Simulation summary

PET-OMat-S (machine-learned potential) run on cubic Ni₃HgC (space group Pm3̄m) finished: lowest ω_opt(Γ) (< 0 if imaginary) = 109.8 cm-1
GLLB-SC run on ilmenite-type MgGeO3 (space group R-3), at 6 GPa finished: calculated lowest direct band-gap energy E_dir = 7.117 eV; vs expt.: MgGeO3 (Pbca) at ambient pressure: optical gap 5.68 eV (polycrystal, 295 K, diffuse reflectance)
DFT (PBEsol) run on W2MoS3Se3, sheet, +3% biaxial strain in its plane (remark: doubtful) finished: electron affinity χ = 4.30 eV
r²SCAN+D3(BJ)-ATM run on trigonal In₃B₅N₈ (space group P3m1) finished: formation energy from the elements = 0.12 eV/atom
HSE06@PBE run on K2TaNbO6 (space group P4/mmm) finished: calculated band gap Eg = 3.59 eV; vs expt.: KTa0.5Nb0.5O3 (alloy): band gap 3.6 eV
DFT (PBEsol) run on monoclinic RbKH₄N₂ (space group Pm) finished: calculated band gap Eg = 2.25 eV
DFT (PBE) run on rhombohedral PbSiBi₂ (space group R3m) finished: near-Fermi-level density of states (DOS, window half-width ≈ 0.2 eV) = 0.481 states/eV per atom
AM05 run on monoclinic Bi₂FeAlO₆ (space group C2/m), pressurized to 8 GPa finished: near-Fermi-level density of states (DOS, window half-width ≈ 0.2 eV) = 0.289 states/eV per atom, spin polarization ratio near the Fermi energy = -58.46 %
DFT (PBEsol) run on MgZn4O5 (space group P3m1), P3m1 order with 20% unlike pairs finished: V/N = 11.9 Å³/atom
r2SCAN meta-GGA run on tetragonal Hf₃SnO₈ (space group P4̄m2) finished: formation energy from the elements = -3.34 eV/atom
revPBE run on YMn2Sb2 (space group P-3m1) finished: calculated band gap Eg = 0.00 eV
DFT-LDA run on monoclinic ZrSnTe₄ (space group P2/m) finished: near-Fermi-level density of states (DOS, window half-width ≈ 0.2 eV) = 0.484 states/eV per atom
r²SCAN+rVV10 run on monoclinic Pb₇Bi₄Se₁₃ (space group C2/m), +0.5% [100] uniaxial strain finished: electron effective mass m* = 0.16 mₑ
SCAN run on 19H-SiC (space group P3m1) finished: calculated lowest direct band-gap energy E_dir = 3.530 eV; vs expt.: SiC (3C, F-43m): smallest direct gap 5.8 eV (X5v-X1c critical point transition, assigned with band calculation, reflectivity)
GW (G0W0@PBE) run on monoclinic AlCl₃ (space group C2/m), -2.25% (001) biaxial strain finished: calculated band gap Eg = 7.84 eV
DFT-LDA run on orthorhombic MnSO₄ (space group Cmcm), +1.5% (100) biaxial strain, out-of-plane dimension fixed finished: electron effective mass m* = 1.95 mₑ
DFT (PBE) run on orthorhombic Ba₂CaTi₃O₉ (space group Amm2), +1.5% (001) biaxial strain finished: distance from O to its farthest first-shell neighbor = 2.019 Å, out-of-plane strain ε⊥ for the (001) orientation = -0.893 %
DFT-LDA run on ScBi2SbSe6 (space group R3m) finished: V/N = 25.8 Å³/atom
DFT (PBEsol) run on monoclinic ordered In₀.₇₅Al₀.₂₅As (space group Cm) finished: average nearest-neighbor distance at the 4-coordinate Al site = 2.488 Å
vdW-DF-cx run on tetragonal TaNbO₅ (space group I4mm) (remark: doubtful: it includes the strain energy of another functional's geometry) finished: formation energy from the elements = -2.59 eV/atom
PET-OMAD-S+D3(BJ) (machine-learned potential) run on tetragonal Ba₂ZrPbO₆ (space group P4/mmm), +3% (001) biaxial strain finished: V/N = 15.6 Å³/atom
MEAM (force field) run on monoclinic Fe₆Co (space group C2/m), -0.5% [001] uniaxial strain finished: V/N = 11.6 Å³/atom
PBE+D3(BJ) run on rhombohedral Bi₂Te₃ (space group R3̄m), +2.4% (0001) biaxial strain finished: out-of-plane strain ε⊥ for the (0001) orientation = -2.666 %
optB88-vdW run on KBiZr2O6 (space group P4/mmm) finished: formation energy from the elements = -2.96 eV/atom
rev-vdW-DF2 run on trigonal ScGe₂SbSe₅ (space group P3m1) (remark: doubtful) finished: electron effective mass m* = 0.58 mₑ
DFT (PBE) run on CsPbI₂Br perovskite (space group P4/mmm) (remark: doubtful: it includes the strain energy of another functional's geometry) finished: E − E(Pmmm) = -19.25 meV atom⁻¹
r2SCAN meta-GGA run on tetragonal Ag₉InSnSb (space group P4mm) (remark: doubtful: it includes the strain energy of another functional's geometry) finished: formation energy from the elements = 0.02 eV/atom
SevenNet-l3i5 (machine-learned potential) run on orthorhombic CoRuPt₂Ni₄ (space group Pmmm) finished: Voigt–Reuss–Hill shear modulus = 83.01 GPa, VRH Young's modulus = 220.9 GPa, νH = 0.331, polycrystalline longitudinal elastic wave velocity vl = 5.025 km s⁻¹, vt (polycrystal) = 2.527 km s⁻¹, ΘD (elastic) = 363.2 K
MACE-MPA-0 (machine-learned potential) run on Ag2Se (space group Cmce) finished: formation energy from the elements = -0.04 eV/atom; vs expt.: Ag2Se (P212121): formation enthalpy -38 kJ/mol (298 K)
DFT-LDA run on tetragonal Mn₂Al₂PbSn (space group P4mm) finished: calculated band gap Eg = 0.00 eV
DFT (PBE) run on LuVHg (space group Fmm2), -2% biaxial strain in the (010) plane finished: magnetization M = 0.00 μ_B/atom
DFT (PBE) run on hexagonal ScY₂AlO₆ (space group P6̄m2), in the unit cell of ScIn₂AlO₆ finished: nearest-neighbor distance averaged over all atoms = 2.007 Å, average nearest-neighbor distance at the 6-coordinate Y site = 2.246 Å